compound  space group  case  theory  remark  result  measured
C$_{3}$MoTaW  No. 174  -  HSE06 hybrid DFT  -  atomic volume 10.6 Å^3/atom  -
AuS$_{2}$Y  No. 166  -  EV93  -  computed E$_{g}$^dir 2.849 eV  -
Cd$_{3}$Se$_{4}$Sn  No. 121  uniaxial [100] strain of +1%  mBEEF  -  total energy per atom referenced to zero strain 0.142 meV atom⁻¹; axial stress under uniaxial loading (tensile positive) 0.184 GPa  -
Cl$_{3}$FN$_{4}$Th$_{4}$  No. 8  -  DFT (PBEsol)  doubtful: two programs disagree under PBEsol  conduction-band effective mass 0.78 m₀  -
MgNb$_{2}$Ni$_{3}$  No. 123  under biaxial strain of +1.6% in the (001) plane  r2SCAN meta-GGA  -  lattice constant a 2.810 Å; c-axis length 10.72 Å; density 7.579 g cm⁻³; avg. NN distance r$_{NN}$ 2.662 Å; minimum first-shell distance around Ni 2.644 Å; maximum distance from Ni to its first-shell neighbors 2.810 Å  -
Hf$_{3}$PtSe$_{8}$  No. 164  -  rVV10  -  atomic volume 25.0 Å^3/atom  -
BaRuP  P4/nmm  -  SCAN  doubtful: it includes the strain energy of another functional's geometry  formation enthalpy -0.95 eV per atom  -
Zr2VMo  R-3m  -  PBEsol+SOC  -  density of states N(E) averaged over approximately E$_{F}$ ± 0.4 eV 1.370 states/eV per atom; maximum local spin moment 1.823 μB; maximum absolute m$_{orb}$ over all atomic sites 0.045 μB  -
Fe$_{3}$Ga  No. 71  -  LDA (VWN)  -  computed VBM–CBM gap 0.00 eV  -
chalcopyrite CuInS$_{2}$  -  under biaxial strain of +3% in the (001) plane  SOGGA  -  atomic volume 20.9 Å^3/atom  unstrained CuInS2 (I-42d): volume 21.22 Å³/atom (diffraction)
CaSnTe$_{2}$  No. 166  -  DD-r2SCANH  -  computed E$_{g}$^dir 1.674 eV  -
Ag$_{2}$Lu  No. 139  -  DFT (PBEsol)  without LO-TO splitting  ω$_{max}$(Γ) 142 1/cm  -
Rh$_{3}$Sn  No. 69  -  r2SCAN meta-GGA  -  density of states N(E) averaged over approximately E$_{F}$ ± 0.4 eV 1.050 states/eV per atom  -
Ni$_{3}$Zn  No. 221  -  PBEsol+SOC  -  magnetic moment per atom 0.31 Bohr magnetons per atom  -
HfO$_{6}$Ti$_{2}$  No. 8  -  r2SCAN+rVV10  doubtful: it includes the strain energy of another functional's geometry  formation enthalpy -3.51 eV per atom  -
CrIr$_{3}$  No. 221  uniaxial [111] strain of +3%  SCAN  -  magnetic moment per atom 0.36 Bohr magnetons per atom  -